DFT results

When the band of the rock of CH3 bonded to C (mixed with the rock of CH2 bonded to C and O; the highest in wavenumber of 3 such; 3 modes per cell) at the reacting site after the step O-H* + Hf(OEt)4 → O-Hf(OEt)3* + EtOH on α-cristobalite SiO2(101) with 4.9 single silanols per nm² (1.6 nm² cell) is calculated with PBEsol (remark: such values missed their lab check in r2SCAN+rVV10; the product may have lower forms), the intensity-weighted mean harmonic frequency is 1147 cm^-1.

We ran a collision-limit estimate on ωB97M(2)//PBE0-D3(BJ) on the gas-phase reaction TaCl5(NH3) → TaCl5 + NH3 (remark: not checked against measurements) and found that its log10(k∞,max/s⁻¹) at 200 °C is 4.3, its log10(k∞,max/s⁻¹) at 300 °C is 6.5 and its log10(k∞,max/s⁻¹) at 400 °C is 8.1.

We ran r2SCAN+rVV10 on rescaled PBEsol geometries on the (331) face of Pt (space group Fm-3m, no. 225) (unreconstructed, vicinal to (111)) (remark: not checked against measurements) and found that its work function Φ is 5.4 eV. Experiment gives it a work function of 5.12 eV ((331) face).

We ran HSE06 on beryllium substituting for gallium in zincblende GaP (in its lowest form at each charge) (remark: not checked against measurements) and found that its diagonal component of the isotropic elastic dipole tensor, P_11 = P_22 = P_33 (charge state -1, E_F at VBM, positive for lattice expansion) is -6.5 eV.

We ran r2SCAN on polar orthorhombic (Pca21) ZrO2 with Nd on 6.25% of the cation sites and compensating vacancies on 1.56% of the O sites ((001) film at -2% biaxial strain, one quasi-random Zr30Nd2O63 cell) (remark: not checked against measurements) and found that its mean strain-clamped static permittivity, electronic plus ionic is 25.3, its low-frequency dielectric constant along the growth direction at constant strain is 29.5, its average high-frequency dielectric constant ε_∞ is 4.99, its ε_11^S (static, a = long axis) is 21.0, its clamped static relative permittivity along b is 25.3 and its polar-axis (c) static dielectric constant, strain-clamped is 29.5.

We ran rev-vdW-DF2 on the Si-terminated TaSi2(10-12) surface with one Si atom at 1.9 Å depth replaced by Rh (remark: this method missed its lab check on pure metals) and found that its Rh-for-Si substitution energy vs. solid rhodium and silicon is 0.71 eV and its segregation energy relative to the equivalent site 4.2 Å below the surface (negative if this site is favored) is -0.43 eV.

We ran LDA on an uncharged 180° domain wall in an SnS-type monolayer of Sn2SSe (Sn and S above, Sn and Se below) (started between two rows, two walls per 10 cells) (remark: not checked against measurements; the wall may be at a saddle, and functionals differ widely) and found that its wall line energy γ_DW (negative values indicate a preference for stripes) is 9.16 meV/Å, its domain wall thickness from the maximum gradient between adjacent rows is 10.8 angstrom and its maximum polar displacement within a domain as a fraction of the single-domain value is 0.92.

When nitrogen substituting for oxygen in Hf1 O4 Si1 (space group I41/amd, no. 141) (net spin 0 μB at charge +1 and 1 μB at charge 0) is calculated with r2SCAN + one-dimensional multiphonon theory with HSE06 coupling (remark: one charge is never the lowest (negative U); the same atoms are lower as another defect; the spin is unsure; a lower electronic state was found; one vibration describes it poorly; from an extrapolated curve; other routes probably dominate; such values missed their lab check badly, and real capture can be far faster), the direct non-radiative multiphonon capture cross-section for electrons at 300 K, defect initially in charge state +1 is 2.6e-15 cm².

When Mn diffusion along the Σ5 (001) twist grain boundary in fcc Cu is calculated with PBEsol (remark: the same calculation in r2SCAN missed its lab check), the energy of substitutional Mn above the most favourable Mn configuration there is 0.00 eV and the energy of substitutional Mn paired with an Cu-site vacancy, relative to the lowest-energy Mn state there is 0.64 eV.

We ran r2SCAN-D4//ωB97X-D3(BJ) on the gas-phase abstraction VOCl3 + CH3 → VOCl2 + CH3Cl (remark: the same calculation in ωB97M-V missed its lab check on activation energies; the saddle lies below the separated products) and found that its activation enthalpy at 298 K relative to the separated reactants on the doublet surface is 0.1 kJ/mol.

When the first transition state in the aqueous cleavage of the Sn-O bond of Sn(CH3)2(OH)-OSn(OH)2CH3 (a cluster model of a tin-oxo resist) by HF with H3O⁺ (3 further explicit waters, etchant at 1 mol/L, its parts already together, a path on which the metal first binds the new group; at this point: Sn-F forms and H transfer) is calculated with ωB97M-V/SMD//B3LYP-D4, the Sn-O Wiberg bond order (bond to the leaving group) is 0.40, the IAO charge on the central Sn atom is 1.73 e, the net atomic charge of the leaving O from IAO population analysis is -0.84 e and the Sn-F Wiberg bond order (forming bond) is 0.07.

When the fourth intermediate in the aqueous cleavage of the Si-O bond of SiF3-OSn(OH)3 (a cluster model of a silicate of Sn) by F⁻ (3 further explicit waters, etchant at 1 mol/L, associative path; at this point: adduct) is calculated with B3LYP-D4/C-PCM, the internuclear distance of the scissile Si–O bond to the leaving group is 1.873 angstrom.

When C atom adsorbed on the Al-terminated NiAl(100) surface is calculated with RPBE//rev-vdW-DF2 (remark: the same calculation in rev-vdW-DF2 missed its lab check), the formation energy referenced to gas-phase CH4 and H2 is 1.34 eV.

We ran r2SCAN ΔSCF on r2SCAN+rVV10 geometries on a C atom (bonded to 2 H, C and Zn; one of 2 alike) of intact adsorbed ZnEt2 on hydroxylated MgO(111) surface with 13.1 bridging OH groups per nm² (coverage 1.09 per nm²) (remark: its lab check passed, but had no case like this) and found that its BE(C 1s) relative to E_vac of the surface prior to adsorption (single-line experimental calibration) is 286.75 eV.

We ran ωB97M-V/C-PCM//B3LYP-D4 with no outer waters on the formation of [Ce(NCS)(H2O)7]²⁺ from [Ce(H2O)8]³⁺ and NCS⁻ in aqueous solution with release of H2O (ligand, in any protonation state: thiocyanate) (remark: the same calculation in ωB97M-V/SMD missed its lab check) and found that its log10 of the complex formation constant at 25 °C is 6.3.

When the complex formed by cadmium substituting for gallium and indium substituting for gallium in wurtzite GaN (space group P63mc, no. 186) (charge +1, spin 1, about C1 symmetry, nucleus: In with 4 N at 2.10 to 2.12 Å, part of the defect, 5.15 Å from the atom with the most spin) is calculated with HSE06 (remark: the isotropic part lacks core polarization), the ¹¹⁵In HFC tensor principal value closest to zero is -76.0 MHz, the A(¹¹⁵In) principal value (second largest in magnitude) is -82.9 MHz and the A(¹¹⁵In) principal value (largest in magnitude) is -83.8 MHz.

When dissolved Mo in Au (space group Fm-3m) is calculated with PBEsol on r2SCAN geometries (remark: the same calculation in r2SCAN missed its lab check on differences between solutes), the activation energy for vacancy-mediated diffusion at equilibrium, referenced to the most stable site is 2.22 eV.

When the aqueous cleavage of the Zr-O bond of Zr(OH)2F-OZr(OH)3 (a cluster model of ZrO2) by H2O2 (keeping its O-O bond) (3 further explicit waters, etchant at 1 mol/L, a path on which the metal first binds the new group) is calculated with ωB97M-V/C-PCM//B3LYP-D4 (remark: this method missed its lab check; includes the metal's uptake of water; the metal may hold too few waters; forms with a further bridge, which can be much lower, were left out), the ΔG_TS4 relative to the sum of the isolated reactants (transfer of 2 H, T = 25 °C) is -91.1 kJ/mol, the fourth-intermediate Gibbs energy measured from the separated reactants, with the bond whole and a new group other than water on the metal, 25 °C is -154.9 kJ/mol, the Gibbs energy at 25 °C of the fifth transition state, in which the zirconium–oxygen bond breaks, measured from the separate reactants is -93.3 kJ/mol and the ΔG_PC relative to isolated reactants (T = 25 °C) is -114.7 kJ/mol.

When aniline adsorbed on fluorinated anatase TiO2(001), with 4.7 terminal F per nm² (coverage 0.78 per nm², intact) is calculated with r2SCAN+rVV10 (remark: not checked against measurements; the real surface's reconstruction is left out), the adsorption energy (negative if bound) is -1.43 eV.

When an O atom (bonded to 2 In and 2 Ga at 1.87 to 2.51 Å) in amorphous indium gallium oxide with an atomic In:Ga ratio of 1:2 (defect-free, quenched sample 5) is calculated with r2SCAN with semicore states (remark: such values missed their lab check; a learned potential made the glass), the oxygen-17 quadrupolar coupling C_Q is 4.55 MHz.

We ran r2SCAN on HSE06 geometries on the complex formed by magnesium substituting for hafnium and tungsten substituting for hafnium in monoclinic HfO2 (charge -1, spin 1/2, about C1 symmetry) and found that its sum of Hf atomic spin populations is 0.04 electrons, its sum of Mg atomic spin populations is 0.00 electrons, its sum of O atomic spin populations is 0.21 electrons and its sum of W atomic spin populations is 0.74 electrons.

We ran HSE06 on r2SCAN geometries on an In atom (bonded to 6 O; 3.85 Å from the defect) at an O vacancy (charge +2; the missing O was bonded to 3 Ga; nearest metals Ga at 2.1 Å, Ga at 2.3 Å, Ga at 2.7 Å, Ga at 2.7 Å and Ga at 3.8 Å) in amorphous indium gallium oxide with an atomic In:Ga ratio of 1:5 (remark: such values missed their lab check, which had only other elements; a learned potential made the glass) and found that its ¹¹⁵In C_Q is -244 MHz.

When the reaction Si2H6* → 2 SiH3* on Si-terminated Mo3Si(110) precovered with 5.9 I per nm² (1.35 nm² cell) is calculated with rev-vdW-DF2 (remark: not checked against measurements; it may split as it lands; an adsorbed state may be short-lived), the surface reaction energy ΔE, each adsorbate in its own cell is 0.68 eV.

We ran RPBE//r2SCAN+rVV10 on the reaction Al(OH)2* + F* → AlF(OH)2(g) at the added Al atom (originally bonded to 5 F) on α-AlF3(01-12) plus one AlF3 unit (1.92 nm² cell) (remark: not checked against measurements) and found that its etch product desorption energy is 2.42 eV.